First-principles data

rutile TiO2 (P42/mnm), (100) in-plane biaxial strain of +1.5%; rigid-ion Morse (force field) (remark: without LO-TO splitting); top zone-centre optical mode: 864 1/cm; vs measured: unstrained TiO2 (rutile, P42/mnm): highest zone-centre phonon = 826 cm⁻¹ (Raman)
CoPtGeSi (Pmn21); SevenNet-0 (machine-learned potential) (remark: without LO-TO splitting); top zone-centre optical mode: 372 1/cm
4H-Cu (P63/mmc), +1% uniaxial strain along [11-20]; PBEsol (remark: without LO-TO splitting); top zone-centre optical mode: 271 1/cm
ordered PbS0.25Se0.75 (P4/mmm), uniaxial strain ε = -3% along [001]; GFN1-xTB (tight binding) (remark: without LO-TO splitting); top zone-centre optical mode: 269 1/cm
Ta2O5 (Cmmm); PET-OMAD-S (machine-learned potential) (remark: without LO-TO splitting); top zone-centre optical mode: 828 1/cm
Hf3S5Se (P3m1); PET-OMat-S+D3(BJ) (machine-learned potential) (remark: without LO-TO splitting); top zone-centre optical mode: 332 1/cm
AlB2-type YB2, (0001) in-plane biaxial strain of +2.4%; PBE (remark: without LO-TO splitting); top zone-centre optical mode: 584 1/cm
413 MAX phase Ti4AlN3, (0001) in-plane biaxial strain of +1%; PET-MAD-S 1.6 (machine-learned potential) (remark: without LO-TO splitting); top zone-centre optical mode: 584 1/cm; vs measured: unstrained Ti4AlN3 (P63/mmc): highest zone-centre phonon = 592 cm⁻¹ (300 K, Raman scattering)